Computed values

crystal & expt. & functional & V/N [Å³/atom] \\
\hline
L21 ScPd$_{2}$Ga & volume 15.97 Å³/atom (diffraction) & GGA-PBEsol & 15.6 \\